Computed values

We ran PBEsol on GaAl6N7 in R3m and found that its electron effective mass m* is 0.38 m_0.
We ran MACE-MPA-0 (machine-learned potential) on AlYO₃ in R32 ([11̄00] axis strained by +2.4%, remaining dimensions unchanged) and found that its lowest optical phonon frequency at Γ (imaginary shown as negative) is 123.2 cm⁻¹.
We ran r2SCAN on Nb₂SrBa₃O₉ in P3̄m1 (+6.75% [11̄00]/[112̄0] shear strain) and found that its strain-induced change in total energy is 14.03 meV per atom and its stress in shear is 4.157 GPa.
We ran PBE on WRh3 in P63/mmc (-2% biaxial strain in the (0001) plane) and found that its electronic density of states near the Fermi level (within about 0.2 eV) is 0.776 states/eV per atom and its mean in-plane stress σ_∥ (positive = tensile) is -12.07 GPa.
We ran PBE on InLiO₂ in I4₁/amd (under biaxial strain of +2.4% in the (001) plane, other dimensions fixed) and found that its strain-induced change in total energy is 10.66 meV per atom and its mean in-plane stress σ_∥ (positive = tensile) is 6.208 GPa.
When PtIr₂TiSi₄ in Pm is calculated with r2SCAN+rVV10, the electronic density of states near the Fermi level (within about 0.2 eV) is 0.443 states/eV per atom.
We ran PBE on B1 InN and found that its average volume per atom is 13.2 Å^3/atom. In the lab, InN (P63mc) shows a volume of 15.39 Å³/atom (diffraction).
We ran PBE on Al2PSb in R3m (+0.8% biaxial strain in the (0001) plane) (remark: without LO-TO splitting) and found that its highest optical phonon frequency at Γ is 402 cm⁻¹.
When 6H-SiC (under biaxial strain of +2% in the (0001) plane, other dimensions fixed) is calculated with GFN1-xTB (tight binding), the electron effective mass m* is 0.62 m_0. When unstrained SiC (6H, P63mc) is measured, the electron mass is 0.61 m_e.
We ran HSE06 on Zn₂Mn₆BN in P4/mmm and found that its theoretical bandgap is 0.00 eV.
We ran HSEsol on MgLiPO₄ in Pnma and found that its theoretical direct band gap is 7.419 eV.
We ran PBEsol on GaScP₂O₈ in P4̄ (+2% biaxial strain parallel to (001)) (remark: doubtful) and found that its hole eff. mass (directional harmonic avg.) is 4.965 m_0.
When In₂Te₃ in R3̄m is calculated with PBE+D3(BJ), the average volume per atom is 29.8 Å^3/atom. Experimentally, In2Te3 (F-43m) has a volume of 35.18 Å³/atom (diffraction).
When Al₂AsSb in P4̄m2 is calculated with MACE-MPA-0 (machine-learned potential), the bulk modulus B is 60 GPa.
We ran PBE+D3(BJ) on B1 RbBr (-1% biaxial strain parallel to (001)) and found that its average volume per atom is 40.3 Å^3/atom. Measurements on unstrained RbBr (Fm-3m) find a volume of 40.65 Å³/atom (diffraction).
When TaWMoS6 in P3m1 (+1.5% biaxial strain in the (0001) plane) is calculated with rVV10, the electronic density of states near the Fermi level (within about 0.2 eV) is 0.289 states/eV per atom, the strain-induced change in total energy is 6.806 meV per atom and the mean in-plane stress σ_∥ (positive = tensile) is 3.706 GPa.
We ran PBE on InTlP₂ in R3m (under biaxial strain of +2% in the (112̄0) plane, other dimensions fixed) and found that its strain-induced change in total energy is 8.206 meV per atom and its mean in-plane stress σ_∥ (positive = tensile) is 2.289 GPa.
When PbHg₂MgS₄ in P3m1 is calculated with PBEsol, the average volume per atom is 26.7 Å^3/atom.
We ran PET-OMat-S (machine-learned potential) on Al₂GaAs₃ in P3̄m1 and found that its bulk modulus B is 74 GPa.
We ran PBEsol on Sn₂Mn₃V₃ in P6̄m2 (+0.8% biaxial strain parallel to (0001)) and found that its length of lattice vector a is 5.540 Å, its unit-cell parameter c is 4.265 Å, its density ρ is 8.132 g/cm^3, its average nearest-neighbor distance ⟨d_NN⟩ is 2.533 Å, its shortest V–neighbor distance in the first coordination shell is 2.446 Å and its longest V bond length in the first coordination shell is 3.094 Å.
We ran PBEsol on hcp La and found that its average volume per atom is 34.8 Å^3/atom. As measured, La (Fm-3m) has a volume of 37.13 Å³/atom (diffraction).
When Pb₅GeS₄Se₂ in C2/m is calculated with rSCAN (remark: doubtful: it includes the strain energy of another functional's geometry), the E_form is -0.55 eV/atom.
We ran GFN1-xTB (tight binding) on MoTi₃CN₃ in Amm2 and found that its lowest optical phonon frequency at Γ (imaginary shown as negative) is -114.0 cm⁻¹.
When baddeleyite (ZrO₂) (+0.8% biaxial strain parallel to (010)) is calculated with PBEsol (remark: doubtful), the hole eff. mass (directional harmonic avg.) is 2.521 m_0.
We ran PBE on HfMgSi₂O₇ in C2 (+2.4% biaxial strain parallel to (010)) and found that its longest Hf bond length in the first coordination shell is 2.177 Å and its strain along the (010) plane normal is -1.977 %.
When Ni₂PtZrSi₄ in Pm (+3% [010]/[001] shear strain) is calculated with r2SCAN, the electronic density of states near the Fermi level (within about 0.2 eV) is 0.370 states/eV per atom, the strain-induced change in total energy is 2.609 meV per atom and the stress in shear is 1.885 GPa.
When SnGaCo in I4mm is calculated with PBEsol, the E_form is 0.04 eV/atom.
We ran PBEsol on cubic Sr2NiWO6 in Fm-3m (-1.6% biaxial strain in the (111) plane) and found that its length of lattice vector a is 7.793 Å, its density ρ is 7.216 g/cm^3, its average nearest-neighbor distance ⟨d_NN⟩ is 2.080 Å, its shortest Sr–neighbor distance in the first coordination shell is 2.728 Å, its longest Sr bond length in the first coordination shell is 2.785 Å and its strain along the (111) plane normal is 1.365 %. When Sr2NiWO6 (tetragonal double perovskite, I4/m) is measured, the density is 6.97 g/cm³ (powder, nanostructure, 292 K, X-ray density, nanocrystalline, 49 nm crystallites, XRD Rietveld refinement).
When GeSi₃ in R3m (2 GPa) is calculated with LDA (remark: without LO-TO splitting), the highest optical phonon frequency at Γ is 514 cm⁻¹. When Si0.75Ge0.25 (diamond-type random alloy, Fd-3m) is measured, the highest zone-centre phonon is 502 cm⁻¹ (film, 300 K, Raman scattering).
When Ti₂S₃Se in P3m1 (-0.75% biaxial strain parallel to (0001)) is calculated with rev-vdW-DF2, the average volume per atom is 19.2 Å^3/atom.
We ran GFN1-xTB (tight binding) on Ga₃In₂N₅ in C2 (uniaxially strained by -3% along [010]) and found that its strain-induced change in total energy is 3.184 meV per atom and its tension-positive uniaxial stress is -2.329 GPa.
We ran PBEsol on ZnBa₂N₂ in I4/mmm (-2% biaxial strain parallel to (100)) and found that its unit-cell parameter c is 12.56 Å, its density ρ is 5.747 g/cm^3, its average nearest-neighbor distance ⟨d_NN⟩ is 2.101 Å, its shortest Ba–neighbor distance in the first coordination shell is 2.539 Å, its longest Ba bond length in the first coordination shell is 2.914 Å and its strain along the (100) plane normal is 1.657 %. In experiments on unstrained ZnBa2N2 (I4/mmm), a = 4.152, c = 13.055 Å (diffraction).